Computed values

compound & symmetry & system & functional & remark & result & experimental value \\
\hline
Zr5Ni4Al & P4/m & - & optPBE-vdW & doubtful: it includes the strain energy of another functional's geometry & formation enthalpy -0.49 eV/atom & - \\
Au3Cu2Sb & Cmmm & - & HSE12s & - & bulk modulus 112 GPa & - \\
K4Ta3NbO12 & Im-3m & - & DFT-HSE06 & - & formation enthalpy -2.74 eV/atom & - \\
C24H16 & P21 & - & r2SCAN+D3(BJ) & doubtful: the cell isn't fully relaxed & V/N 9.0 Å³ per atom & volume = 9.31 Å³/atom (293 K, diffraction) \\
Co2Ca2O5 & P4/mmm & - & DFT-r2SCAN & not the ground state; doubtful & DOS near EF (about ±0.2 eV) 0.720 states/eV per atom; spin polarization near EF -58.92 %; max. atomic spin moment ms 2.258 Bohr magnetons & - \\
MnIrZn4 & C2/m & - & DFT-PBEsol & - & V/N 13.4 Å³ per atom & - \\
Cu4IrTi & F-43m & +1.2% biaxial strain in the (001) plane & DFT-PBEsol & - & V/N 12.5 Å³ per atom & - \\
P4SO6 & P21/c & - & r2SCAN+D3(BJ) & - & lowest Γ-point phonon frequency excluding acoustic modes (imaginary reported as negative) 40.84 cm⁻¹ & - \\
VTi4S6Se4 & P3m1 & - & rVV10 & - & DOS near EF (about ±0.4 eV) 0.427 states/eV per atom; spin polarization near EF 24.68 %; max. atomic spin moment ms 1.071 Bohr magnetons & - \\
Re2NbSe2Te4 & P3m1 & - & DFT-HSE06 & - & DOS near EF (about ±0.2 eV) 0.382 states/eV per atom; spin polarization near EF 22.58 %; max. atomic spin moment ms 0.970 Bohr magnetons & - \\
Fe11Si & Cmmm & no spin & PBEsol+SOC & - & DOS near EF (about ±0.4 eV) 1.584 states/eV per atom; energy relative to the ferromagnetically initialized state 79.76 meV per Fe atom & - \\
Zr2Si & P-62m & - & DFT-r2SCAN & - & formation enthalpy -0.78 eV/atom & Zr2Si (tetragonal, I4/mcm): formation enthalpy = -208.5 kJ/mol \\
VZrCN & R3m & -1% uniaxial strain along [0001] & TPSS & - & computed E_gap 0.00 eV & - \\
PdPt2LaCa2Ge3 & Amm2 & - & PET-OMat-S (machine-learned potential) & - & formation enthalpy -0.85 eV/atom & - \\
PbPdSe2O6 & C2/c & - & DFT-PBEsol & - & V/N 15.8 Å³ per atom & - \\
RuGe & P6/mmm & - & DFT-HSE06 & - & DOS near EF (about ±0.2 eV) 0.744 states/eV per atom; elastic stiffness coefficient c11 209.0 GPa; elastic stiffness coefficient c12 251.0 GPa; elastic stiffness coefficient c13 132.3 GPa; elastic stiffness coefficient c33 293.5 GPa; elastic stiffness coefficient c44 90.01 GPa & - \\
Ba2Ti13O22 & Cmce & - & r2SCAN+rVV10 & - & V/N 11.0 Å³ per atom & volume = 11.20 Å³/atom (diffraction) \\
SiC & P3m1 & - & DFT (LDA) & - & reciprocal of the direction-averaged inverse hole effective mass 0.585 m0 & SiC (α, hexagonal, P63mc): hole mass = 1 m_e \\
PbWS2Se2 & P3m1 & on the lattice of WSnS2Se2 & DFT (LDA) & - & DOS near EF (about ±0.2 eV) 0.327 states/eV per atom & - \\
Ce2MnRuSi2 & P-4m2 & - & DFT-PBEsol & - & V/N 18.7 Å³ per atom & - \\
AlBNSb & P3m1 & at 6 GPa & DFT (LDA) & - & DOS near EF (about ±0.4 eV) 0.157 states/eV per atom & - \\
C54 TiSi2 & Fddd & +2.25% shear strain between [100] and [001] & DFT-HSE06 & - & DOS near EF (about ±0.2 eV) 0.267 states/eV per atom & - \\
ZrFeBiSrO6 & R3 & - & DFT-HSE06 & not the ground state & V/N 13.3 Å³ per atom & - \\
GeBi2Se2Te2 & R-3m & at 6 GPa & r2SCAN+rVV10 & doubtful & DOS near EF (about ±0.2 eV) 0.378 states/eV per atom & - \\